According to HSE06@PBE, a (010) slab of monoclinic InGaPAs (space group Pm, monoclinic) (slab thickness = 18.3 Å) has a theoretical smallest direct gap of 1.609 eV. Experiment gives Ag2Se (P212121) a volume of 19.80 Å³/atom (diffraction). At the SevenNet-0 (machine-learned potential) level, orthorhombic Ag$_{2}$Se (space group Cmcm, orthorhombic) shows a V/N of 24.2 A^3/atom. According to LAK, orthorhombic HfSnO$_{4}$ (space group Cmmm, orthorhombic) has a theoretical smallest direct gap of 3.305 eV. According to SevenNet-0 (machine-learned potential), a (100) slab of orthorhombic TiMo (space group Cmmm, orthorhombic) (slab thickness = 10.9 Å) has a γ$_{surf}$ of 2.44 J/m^2. At the DFT-r2SCAN level, quartz-type GaAsO$_{4}$ shows a CBM effective mass of 0.42 m_e. According to DFT-PBE, O substituting for Cl in Cu3TeS3Cl (space group Cm) (under +0.5% of biaxial strain in the (11-20) plane, 1 in 4) (remark: doubtful) has a net spin magnetisation per cell of 0.406 μB and a largest local magnetic moment (spin contribution) of 0.072 μB. According to PBE+D3(BJ), a (11$\bar{2}$0) slab of trigonal Ga$_{2}$NP (space group P3m1, trigonal) (slab thickness = 3.5 Å) has an electron affinity (EA) of 3.06 eV. At the PET-OMat-S (machine-learned potential) level, HfTiGe2Si2 (space group F222) shows a V/N of 16.2 A^3/atom. According to DFT-PBE, tetragonal AgSb (space group P4/mmm, tetragonal) has a V/N of 22.9 A^3/atom. According to DFT-PBEsol, a (010) slab of orthorhombic BeZn$_{2}$S$_{2}$Se (space group Imm2, orthorhombic) (slab thickness = 16.7 Å) has a theoretical band gap of 2.58 eV. At the PET-OMat-S (machine-learned potential) level, orthorhombic Fe$_{2}$PtCo (space group Pmmm, orthorhombic) shows a V/N of 12.7 A^3/atom. According to DFT-HSE06, the (11-20) surface of SnGe2Se3 (space group P3m1) (8.0 Å film) has a theoretical smallest direct gap of 1.220 eV.